Simulation summary

Ni3Mn2Sb(PO4)6 (space group P1) | r2SCAN+U | cell volume per atom 11.9 Å^3/atom
orthorhombic ordered Cs₀.₅K₂.₅OI (space group Cmmm, No. 65) | r2SCAN+rVV10 | cell volume per atom 30.8 Å^3/atom
Ca2In3Sn4 (space group C2/m) | r²SCAN | cell volume per atom 27.0 Å^3/atom
Ta13Sn3 (space group Amm2) | r²SCAN | cell volume per atom 18.7 Å^3/atom
rhombohedral silver chromium diselenide (space group R3m, No. 160) | r²SCAN | cell volume per atom 21.2 Å^3/atom [expt.: volume = 20.66 Å³/atom (4 K, diffraction)]
SnP2O6 (space group Cc) | r²SCAN | cell volume per atom 17.0 Å^3/atom
cubic La₃Ru₄Ga₄ (space group I4̄3m, No. 217) | r²SCAN | cell volume per atom 20.7 Å^3/atom
rhombohedral CoCr(BO₃)₂ (space group R3̄, No. 148) | r2SCAN+U | cell volume per atom 8.3 Å^3/atom
Ag2PS3 (space group P21/c) | r²SCAN | cell volume per atom 21.5 Å^3/atom [expt.: volume = 20.92 Å³/atom (diffraction)]
cubic Ca₄MgAu (space group F4̄3m, No. 216) | r²SCAN | cell volume per atom 32.6 Å^3/atom
monoclinic K₂Mn₂Si₃O₉ (space group Pc, No. 7) | r2SCAN+U | cell volume per atom 14.1 Å^3/atom
orthorhombic NaSF₅ (space group Pnma, No. 62) | r²SCAN | cell volume per atom 14.0 Å^3/atom